First-principles data

Ga3AsBi2 [Cmc21] by PET-OMat-S (machine-learned potential) (remark: without LO-TO splitting) → highest-frequency Γ mode without LO–TO splitting 224 cm⁻¹
In3GaAl2N6 (indium gallium aluminum nitride) [P3m1] by DFT (PBEsol) → lowest zone-center optical phonon frequency (negative if imaginary) 53.40 cm⁻¹
SiTe4Zn2 [I-42m] by LAK → cell volume per atom 32.2 Å^3/atom
KInO2 (potassium indium oxide) [R-3m], keeping the KLuO2 lattice by optB88-vdW (remark: without LO-TO splitting) → highest-frequency Γ mode without LO–TO splitting 470 cm⁻¹
RbY2AgS4 (rubidium yttrium silver sulfide) [P-6m2] by WC → CBM effective mass 0.72 m0
HfIn3N4 [Pm-3m], +0.8% biaxial strain in the (110) plane by DFT (r2SCAN) → electronic density of states near the Fermi level (within about 0.2 eV) 0.265 states/eV per atom, elastic strain energy 1.386 meV per atom, direction-averaged in-plane stress σip (positive for tension) 2.195 GPa
Zn5NiO6 [C2/m] by HISS → total magnetic moment per atom 0.17 μB/atom
ordered HfSi0.5Ge0.5 [Pmn21] by DFT-LDA (remark: doubtful: it includes the strain energy of another functional's geometry) → formation enthalpy -0.80 eV/atom
CsK5Bi2 [P3m1] by DFT (PBEsol) (remark: without LO-TO splitting) → highest-frequency Γ mode without LO–TO splitting 119 cm⁻¹
AuO3Se [P-1] by r²SCAN+D3(BJ) (remark: doubtful) → CBM effective mass 0.71 m0
ordered Cd0.25Zn0.75Se0.75Te0.25 [Pmm2], +2.4% [010] uniaxial strain, lateral dimensions fixed by revTPSS → calculated Eg (direct) 0.866 eV
ZrZn5 [Cmmm] by DFT (PBEsol) → bulk modulus 104 GPa
GaAl2BN4 [I-42m], -2% biaxial strain in the (001) plane by DFT (PBEsol) → calculated Eg 3.11 eV
Al4As4Ga3P3 [R3m] by PET-OMAD-S (machine-learned potential) → bulk modulus 72 GPa
ordered In0.8Ga0.2P0.8As0.2 [Imm2], keeping the In4GaP4Sb lattice by PET-MAD-S 1.6 (machine-learned potential) (remark: without LO-TO splitting) → highest-frequency Γ mode without LO–TO splitting 334 cm⁻¹
Ag-Ga-Sn compound AgGaSn2 [P4/mmm] by hybrid DFT (HSE06) (remark: doubtful) → avg. Fermi velocity vF 10.01 10⁵ m/s
Br2I4InNa2Sc [P-1] by AM05 (remark: doubtful) → CBM effective mass 1.02 m0
Mg2AuGaSe4 (magnesium gold gallium selenide) [I-42m] by MS1 → CBM effective mass 0.13 m0
Hf-Mo-Ga compound HfMoGa [I4mm] by DFT (r2SCAN) → basal-plane ρλ 17.45 10⁻¹⁶ Ω m², bulk resistivity × MFP, c direction 9.607 10⁻¹⁶ Ω m²
AgAlS2 (silver aluminum sulfide) [P63/mmc] by r²SCAN+D3(BJ)-ATM → cell volume per atom 19.4 Å^3/atom [expt.: AgAlS2 (P3m1): volume 18.14 Å³/atom (diffraction)]
Sr-Mg-Zn compound SrMgZn5 [I-4m2] by PET-MAD-S 1.6 (machine-learned potential) → cell volume per atom 18.5 Å^3/atom
Mg2MoO5 (magnesium molybdenum oxide) [Cmcm] by r²SCAN+D3(BJ)-ATM → lowest zone-center optical phonon frequency (negative if imaginary) -148.8 cm⁻¹, mean electronic dielectric constant ε∞ 4.354, direction-averaged n(0) 2.087
delta′-Ti2N [I41/amd], +2% biaxial strain in the (001) plane by PET-OMat-S (machine-learned potential) (remark: without LO-TO splitting) → highest-frequency Γ mode without LO–TO splitting 615 cm⁻¹
Br2I4IrLiRb2 [C2/m] by PET-OMAD-S (machine-learned potential) → maximum zone-centre vibrational frequency of the computational cell 297.5 cm⁻¹, mixing energy relative to Rb2LiIrBr6 and Rb2LiIrI6 in the P-3m1 structure 2.830 meV per atom